Calculated properties

crystal; space group; system; theory; remark; result; measured
Ca2Pt3CuAl4; C222; Ni substituting for Al (site 1 of 3), 1 in 12; r2SCAN meta-GGA; -; ΔE_sub 1.48 eV; -
ordered PtS0.5Se0.75Te0.75; Cm; 2D slab, 1 layer; r2SCAN+D3(BJ); -; calculated Eg 0.28 eV; -
SnPd2Ti; -; (110) thin film, about 9 Å thick, with Fe for the outermost Pd; MVS; doubtful; magnetic moment per atom 0.36 μB per atom; -
NiRh3; Pmmm; -; SG4; -; N(E) within ~0.4 eV of EF 1.592 states/eV per atom; -
Al4In3As7; Cm; O substituting for As (site 1 of 7), 1 in 21; HSE06 hybrid DFT; -; calculated HOMO-LUMO gap 0.000 eV; -
Al6Rh2Co3Pt; Amm2; -; r2SCAN meta-GGA; doubtful: it includes the strain energy of another functional's geometry; PtCo5Al6–PtRh5Al6 mixing energy (Cmmm endmembers as reference) 3.565 meV/atom; -
PtZnIn; F-43m; (110) surface, 4.3 Å film; r2SCAN+SOC; doubtful: it includes the strain energy of another functional's geometry; surface energy γ 0.98 J m⁻²; -
Fe3PtNi4; I4/mmm; neutral Pt vacancy, 32-atom cell; r2SCAN+rVV10; -; "N(E) within ~0.4 eV of EF 0.600 states/eV per atom; spin polarization around the Fermi energy -52.85 %; net spin magnetisation per cell 49.12 Bohr magnetons; largest on-site spin moment 3.211 Bohr magnetons"; -
CsCl-type LaAg; Pm-3m; -; r2SCAN+SOC; -; atomic volume 27.8 Å3/atom; volume 26.58 Å³/atom (diffraction)
SnSi2; Pm; Sb substituting for Sn (site 3 of 4), 1 in 8; r2SCAN meta-GGA; -; "lattice parameter a 7.176 Å; b 4.122 Å; unit cell dimension c 9.961 Å; average nearest-neighbor distance at the 4-coordinate dopant site 2.687 Å; volume change per atom 0.038 %"; -
SnPtSc2; P2_1/m; neutral Pt vacancy defect, 32-atom cell, from the pure elements; MACE-MPA-0 (machine-learned potential); -; formation energy E_f 3.00 eV; -
La8AsSe4S3; R-3m; neutral La vacancy defect (next to 1 As, 2 S and 3 Se), 32-atom cell; r2SCAN meta-GGA; -; N(E) within ~0.4 eV of EF 0.468 states/eV per atom; -
Zn2IrY3Mg3(10-10) surface; P-62m; 12.3 Å film; r2SCAN meta-GGA; -; N(E) within ~0.2 eV of EF 0.977 states/eV per atom; -
CaY2GaO; P4/mmm; -; DFT (PBEsol); -; B0 81 GPa; -
ZnHgMgS3(010) surface; Imm2; 8.0 Å film; HSE12s; -; E_vac − E_VBM 6.44 eV; -
Zn4Cd3O7; Cm; neutral Zn vacancy defect (site 3 of 4), 28-atom cell; HSE06 hybrid DFT; -; "calculated HOMO-LUMO gap 0.389 eV; net spin magnetisation per cell 2 Bohr magnetons; largest on-site spin moment 0.670 Bohr magnetons"; -
SrCoRuGe2; I-4m2; neutral Ru interstitial, 25-atom cell; BEEF-vdW; -; N(E) within ~0.4 eV of EF 0.607 states/eV per atom; -
Al8Zr3Y; R3m; neutral interstitial B atom, 36-atom cell; DFT-LDA; -; N(E) within ~0.4 eV of EF 0.435 states/eV per atom; -
SnInSr2; Fm-3m; neutral Sr vacancy defect, 32-atom cell, from the pure elements; PET-OMat-S (machine-learned potential); -; formation energy E_f 1.43 eV; -
GeS2; P4_2/nmc; In substituting for Ge, 1 in 18; r2SCAN+rVV10; -; "calculated widest band gap in the vicinity of the Fermi level 1.475 eV; calculated HOMO-LUMO gap 0.000 eV"; undoped GeS2 (amorphous, glass): optical gap 3.2 eV (approximate)
Cu2Sb2S5; C2/m; 2D slab, 1 layer; mBEEF; -; calculated Eg 0.00 eV; -
sudovikovite (PtSe2); -; Pb substituting for Pt, 1 in 9; r2SCAN+rVV10; -; N(E) within ~0.4 eV of EF 0.130 states/eV per atom; -
PtAuAg10; Cm; -; vdW-DF; doubtful: it includes the strain energy of another functional's geometry; AuAg5–PtAg5 mixing energy (Amm2 endmembers as reference) -3.601 meV/atom; -
KAsF6(11-20) surface; R-3m; 11.2 Å film; r2SCAN meta-GGA; -; surface energy γ 0.12 J m⁻²; -
CoIrMn4Si2; P-4m2; Pt substituting for Ir, 1 in 4; DFT (PBEsol); -; ΔE_sub 0.43 eV; -
Nb5Ge2Sb; Fmmm; Cd substituting for Sb, 1 in 4; r2SCAN meta-GGA; -; ΔE_sub 1.23 eV; -
W5V3; Im-3m; Nb substituting for vanadium, 1 in 12; r2SCAN meta-GGA; -; "lattice parameter a 6.213 Å; average nearest-neighbor distance at the 8-coordinate dopant site 2.725 Å; volume change per atom 0.978 %"; -
MnB2SnO6; R-3; Ni substituting for B, 1 in 8; DFT-LDA; doubtful: the moment doesn't fit the electron count, so bands are partly filled on this k-mesh; "net spin magnetisation per cell 19.3 Bohr magnetons; largest on-site spin moment 4.414 Bohr magnetons"; -
Lu2O3(0001) surface; R-3c; 4.9 Å film; HSE06 hybrid DFT; -; surface energy γ 1.54 J m⁻²; -
InNa3P2O8; C2/m; Sn substituting for P, 1 in 8; r2SCAN+D3(BJ)-ATM; -; "net spin magnetisation per cell 1 Bohr magnetons; largest on-site spin moment 0.699 Bohr magnetons"; -
Co5Ru2; R-3m; -; r2SCAN meta-GGA; -; formation energy per atom 0.12 eV per atom; -
Sc2In2GaN5; Immm; -; SevenNet-l3i5 (machine-learned potential); without LO-TO splitting; highest optical phonon frequency at Γ 601 cm⁻¹; -